Computed values

According to DFT-r2SCAN, the (110) surface of Hf4MoPd (P4/mmm) (9.4 Å film) has a mean distance to the nearest neighbour of 2.769 Å, a distance between the film's outermost nuclei of 6.982 Å and a shortest distance between two atoms of 2.711 Å. At the DFT-r2SCAN level, an Y(In) center in epsilon-In2S3 (sublattice concentration 1/12) shows a lattice constant a of 6.625 Å, a lattice constant c of 17.82 Å, a mean distance from the doped site to its 6 nearest neighbours of 2.721 Å and a change in volume per atom of 1.226 %. At the DFT-PBEsol level, a Re(Pt) center in Cu3Au-type PtCu3 (sublattice concentration 1/8) shows a substitution energy of 2.60 eV. At the SevenNet-0 (machine-learned potential) level, Zr13V2Ni12Al3 (P1, triclinic) (dopants close together) shows an interaction energy of the pair (negative for attraction) of 0.521 eV. At the DFT-PBEsol level, the (100) surface of PbTe2 (I4/mcm) (3.4 Å film) shows a work function of 4.81 eV. At the PET-OMat-S (machine-learned potential) level, ZrV3Mo2Ge4 (Amm2) shows a transverse speed of sound in a polycrystal of 3.050 km/s and an elastic Debye temperature of 406.6 K. According to DFT-HSE06, Cd substituting for Ga (site 1 of 2) in AgAuGa2Se4 (I-4) (1 in 10) has a substitution energy of 1.08 eV. At the DFT-r2SCAN level, Te substituting for Se in ZnIn2Se4 (P-42m) (1 in 16) shows a calculated widest gap near the Fermi level of 1.247 eV and a calculated gap between filled and empty levels of 1.247 eV. When undoped ZnIn2Se4 (defect chalcopyrite, I-4) is measured, the band gap is 1.82 eV (298 K). At the PET-OMAD-S (machine-learned potential) level, CsPbI3 (Cmcm, orthorhombic) shows a formation energy of -1.16 eV per atom. Experiment gives CsPbI3 (Pnma) a formation enthalpy of -538.9 kJ/mol (solution calorimetry in DMSO). At the DFT-PBEsol level, Zn substituting for Al (site 3 of 3) in Ag3InAl2Se6 (I-4) (1 in 4) shows a substitution energy of 1.34 eV. According to DFT-PBEsol, ordered Mg0.4Hg0.6Te0.3S0.5Se0.2 (C2, monoclinic) has a formation energy of -0.54 eV per atom. At the DFT-HSE06 level, a (010) slab of In2Ga3N3As2 (Cm, monoclinic) (film thickness 7.2 Å) shows a calculated smallest direct gap of 1.540 eV. At the DFT-HSE06 level, ordered Si0.5Ge0.5C (Pmn21, orthorhombic) shows a calculated band gap of 2.83 eV. According to DFT (LDA), a (001) slab of RbZnI3 (C2/m, monoclinic) (film thickness 5.8 Å) has an ionization energy of 6.02 eV. According to r2SCAN+D3(BJ), a Sb(S) center (site 1 of 6) in NbWMoS6 (P3m1, trigonal) (sublattice concentration 1/24) has a lattice constant a of 3.204 Å, a lattice constant c of 18.74 Å, a mean distance from the doped site to its 3 nearest neighbours of 2.919 Å and a change in volume per atom of 1.503 %. According to DFT-PBEsol, ordered PbHf2.5Zr0.5O7 (Pm, monoclinic) has a calculated band gap of 3.02 eV. At the DFT-PBEsol level, a (010) slab of Fe2Pt2Pd5 (C2/m, monoclinic) (film thickness 5.7 Å) shows a density of states within about 0.2 eV of the Fermi level of 1.115 states/eV per atom, a spin polarisation near the Fermi level of -28.14 % and a largest spin moment on one atom of 3.330 μB. At the r2SCAN+D3(BJ)-ATM level, a neutral Zr vacancy (site 1 of 2) in ZrPdAs (P63/mmc) (36-atom cell, from the pure elements) shows a formation energy of 2.61 eV. At the DFT-PBEsol level, a neutral Ga(Mg) center in Mg2Ga5 (I4/mmm, tetragonal) (28-site supercell, μ_Mg at the Mg-rich limit) shows a formation energy of 0.90 eV. According to DFT-HSE06, BaSr2GaO4F (I4/mcm, tetragonal) has a calculated widest gap near the Fermi level of 5.751 eV and a calculated gap between filled and empty levels of 5.751 eV. At the r2SCAN+rVV10 level, a Zn(Cu) center in Ba3Cu2Fe2O5Se2 (Fmmm, orthorhombic) (sublattice concentration 1/4) (remark: not the ground state) shows a substitution energy of -0.43 eV. According to MACE-MPA-0 (machine-learned potential), a (010) slab of NiCu5 (Amm2, orthorhombic) (film thickness 3.8 Å) has a surface energy of 1.63 J/m². According to DFT (LDA), a neutral H interstitial in Mn2Ga2S5 (P-3m1) (36-atom cell) (remark: not the ground state; doubtful: the moment doesn't fit the electron count, so bands are partly filled on this k-mesh) has a calculated gap between filled and empty levels of 0.000 eV. According to r2SCAN+D3(BJ)+SOC, the (110) surface of Hf4CN3 (P4/mmm) (6.8 Å film) (remark: doubtful) has a density of states within about 0.2 eV of the Fermi level of 0.198 states/eV per atom. According to vdW-DF2, a (001) slab of Sn3Se4 (C2/m, monoclinic) (film thickness 12.4 Å) has a density of states within about 0.2 eV of the Fermi level of 0.242 states/eV per atom. According to DFT (LDA), a (100) slab of stishovite (SiO2) (P42/mnm, tetragonal) (film thickness 8.4 Å) has an electron affinity of 4.23 eV. In the lab, SiO2 (phase not stated) shows an electron affinity of 0.9 eV. According to DFT-r2SCAN, a neutral Au(Ca) center in CaAu2GaGe (P4/nmm, tetragonal) (supercell of 30 atoms) has a density of states within about 0.4 eV of the Fermi level of 0.390 states/eV per atom. According to SCAN+rVV10, a neutral Se vacancy (site 1 of 4) in TiMo3S4Se4 (P3m1) (36-atom cell) has a density of states within about 0.4 eV of the Fermi level of 0.176 states/eV per atom. At the DFT-r2SCAN level, an In(Tl) center in Li5Tl2 (R-3m, rhombohedral) (sublattice concentration 1/8) shows a lattice constant a of 4.679 Å, a lattice constant c of 20.25 Å, a mean distance from the doped site to its 14 nearest neighbours of 3.064 Å and a change in volume per atom of -0.153 %. According to r2SCAN+SOC, a (101) slab of ordered NbW0.2Mo0.8 (P4/mmm, tetragonal) (film thickness 12.5 Å) has a work function of 3.61 eV. At the DFT-r2SCAN level, TiIrCoAl (P4mm, tetragonal) shows a volume of 13.2 Å³ per atom. According to DFT-PBEsol, a (10-11) slab of Li2CeN2 (P-3m1, trigonal) (film thickness 5.4 Å) has an ionization energy of 3.29 eV.